First-principles data

When a neutral missing Ti atom (v$_{\mathrm{Ti}}$) (site 2 of 2) in monoclinic ordered Hf$_{0.5}$Ti$_{0.5}$N in P2/m, #10 (pure-element reservoirs, 24-atom supercell) is calculated with PBE, the ΔE$_f$ is 2.26 eV.
We ran r2SCAN on the (100) surface of CdZn2Te3 in I-4m2 (4.4 Å film) and found that its ionisation energy is 5.53 eV.
We ran PBEsol on a (100) film of ordered PtGe$_{0.5}$Si$_{0.5}$ (~7 Å slab cut parallel to the {110} planes of the tetragonal parent structure) and found that its unit-cell parameter a is 4.906 Å, its cell length b is 5.015 Å, its average nearest-neighbor distance is 2.458 Å and its out-of-plane distance between the outermost atoms is 5.173 Å.
When monoclinic Mg$_4$Zn$_2$S$_3$Te$_3$ in Cm, #8 is calculated with r2SCAN, the D$_{calc}$ is 3.690 g/cm^3, the average nearest-neighbor distance is 2.480 Å, the unit-cell parameter a is 7.306 Å, the cell length b is 12.66 Å, the lattice constant c is 6.878 Å and the interaxial angle β in the conventional cell is 90.18 °.
We ran PBEsol on monoclinic ordered Sn$_{0.5}$Si$_{0.5}$SSe in C2, #5 (+3% biaxial strain in the (001) plane, {110} in the parent tetragonal cell) and found that its unit-cell parameter a is 8.034 Å, its cell length b is 9.732 Å and its lattice constant c is 5.696 Å.
When tetragonal ordered Ba$_{0.5}$Ca$_{0.5}$WO$_4$ in I-4, #82 is calculated with LDA (remark: doubtful: it includes the strain energy of another functional's geometry), the formation enthalpy is -2.95 eV atom⁻¹.
We ran r2SCAN on a neutral missing N atom (v$_{\mathrm{N}}$) (site 4 of 4) in monoclinic Ti$_7$NbN$_8$ in C2/m, #12 (32-atom supercell) and found that its average DOS within approximately ±0.4 eV of the Fermi level is 0.410 states/eV per atom.
We ran rigid-ion Morse (force field) on SnSi2O6 in C2 (remark: doubtful: it relaxed to a cell whose proportions differ from the given one's by over 8%) and found that its atomic volume is 14.8 Å³/atom.
We ran PBE on monoclinic ScInSi$_2$O$_7$ in C2, #5 (remark: doubtful: it includes the strain energy of another functional's geometry) and found that its formation enthalpy is -2.70 eV atom⁻¹.
When the (001) surface of rock-salt YN in Fm-3m (12.3 Å film) is calculated with PET-MAD-S 1.6 (machine-learned potential), the specific surface energy is 1.16 J/m^2.
When the (100) surface of orthorhombic SnGeSi$_4$ in Imm2, #44 (d$_{slab}$ = 4.0 Å, hydrogen termination) is calculated with HSE06@PBE, the ionisation energy is 5.17 eV.
When a sheet of PbSnO2 in P4/nmm (2 layers) is calculated with HSE06@PBE, the CBM depth below vacuum is 3.44 eV.
When a neutral missing Ni atom (v$_{\mathrm{Ni}}$) (site 1 of 2) in orthorhombic PtPd$_2$Ni$_3$Si$_3$ in Amm2, #38 (pure-element reservoirs, 36-atom supercell) is calculated with r2SCAN (remark: doubtful: it includes the strain energy of another functional's geometry), the ΔE$_f$ is 1.20 eV.
When a neutral Al-on-Cl antisite in AlCl3 in R-3c (32-atom cell, Cl-rich) is calculated with SevenNet-l3i5 (machine-learned potential), the ΔE$_f$ is 8.94 eV.
When NbCo2Al in P4/mmm is calculated with PET-OMat-S (machine-learned potential), the polycrystalline shear modulus in the Voigt-Reuss-Hill approximation is 83.58 GPa, the Hill-averaged Young's modulus is 218.0 GPa, the C$_{11}$ is 283.5 GPa, the C$_{12}$ is 130.0 GPa, the C$_{13}$ is 142.5 GPa and the C$_{33}$ is 270.9 GPa.
When a sheet of monoclinic Ni$_2$P$_2$As$_3$F$_3$ in Cm, #8 (layer count 1) is calculated with rev-vdW-DF2, the energy of cleavage is 0.19 J/m^2.
When a neutral P antisite on the Nb site (P$_{\mathrm{Nb}}$) (site 1 of 3) in monoclinic ordered Ta$_{0.25}$Nb$_{0.75}$As$_{0.25}$P$_{0.75}$ in Cm, #8 (pure-element reservoirs, 24-atom supercell) is calculated with r²SCAN+SOC (remark: doubtful: it includes the strain energy of another functional's geometry), the ΔE$_f$ is 4.35 eV.
When a sheet of tungsten diselenide is calculated with PBE, the ionisation energy is 5.10 eV.
We ran PBE+D3(BJ) on the (100) surface of monoclinic ordered Mg$_{0.6}$Zn$_{0.4}$O in C2/m, #12 (t$_{film}$ = 17.5 Å) (remark: doubtful: it includes the strain energy of another functional's geometry) and found that its specific surface energy is 3.00 J/m^2.
We ran rev-vdW-DF2 on SbBN2 in P-3m1 and found that its unit-cell parameter a is 2.861 Å and its lattice constant c is 15.85 Å.
When a neutral W vacancy in scheelite SrWO4 in I41/a (24-atom cell, from the pure elements) is calculated with PBEsol (remark: doubtful: it includes the strain energy of another functional's geometry), the ΔE$_f$ is 17.40 eV.
We ran PBEsol on orthorhombic ordered Sn$_{0.5}$Ge$_{0.5}$O$_2$ in Cmmm, #65 and found that its atomic volume is 10.8 Å³/atom.
We ran r2SCAN on triclinic W$_4$CrMoN$_6$ in P1, #1 and found that its net magnetic moment μ is 0.23 μB per atom.
When the (0001) surface of alpha-quartz silicon dioxide (t$_{film}$ = 11.0 Å) is calculated with Vashishta (force field), the specific surface energy is 0.35 J/m^2. As measured, SiO2 (quartz, P3121) has a mean surface energy of 0.78 J/m² (powder).
When Y on the Ta site (Y$_{\mathrm{Ta}}$) in a sheet of TaSnS$_4$ (sublattice concentration 1/6) is calculated with r2SCAN (remark: doubtful), the energy of substitution is -2.70 eV.
We ran PBEsol on cubic ordered Al$_{0.75}$Ga$_{0.25}$N in Pm-3m, #221 and found that its computed electronic band gap is 1.79 eV. Measurements on Al0.75Ga0.25N (alloy, wurtzite, P63mc) find a band gap of 5.25 eV (film, 300 K, deep-UV photoluminescence).
When a neutral missing Cu atom (v$_{\mathrm{Cu}}$) in spinel CuCr$_2$Se$_4$ (pure-element reservoirs, 28-atom supercell) is calculated with r2SCAN (remark: doubtful: it includes the strain energy of another functional's geometry), the ΔE$_f$ is 0.72 eV.
When Pb on the Sb site (Pb$_{\mathrm{Sb}}$) (site 1 of 2) in a sheet of ScBiSb$_2$Te$_6$ (sublattice concentration 1/4) is calculated with PBE (remark: doubtful: the moment doesn't fit the electron count, so bands are partly filled on this k-mesh), the computed largest energy gap near the Fermi level is 0.868 eV and the computed ε(lowest unoccupied) − ε(highest occupied) is 0.000 eV.
We ran PBEsol on the (0001) surface of trigonal CoIr$_2$ in P-3m1, #164 (t$_{film}$ = 6.4 Å) (remark: doubtful) and found that its average DOS within approximately ±0.2 eV of the Fermi level is 1.642 states/eV per atom.
When a sheet of PtS2 in P-3m1 (1 layer) is calculated with LDA, the CBM effective mass is 0.36 mₑ.
We ran SevenNet-l3i5 (machine-learned potential) on trigonal BaCa$_2$Ta$_3$O$_9$ in P-3m1, #164 and found that its formation enthalpy is -2.80 eV atom⁻¹.
We ran PBE on a neutral missing Ta atom (v$_{\mathrm{Ta}}$) in rhombohedral ZrTaC$_2$ in R-3m, #166 (28-atom supercell) and found that its average DOS within approximately ±0.4 eV of the Fermi level is 0.254 states/eV per atom.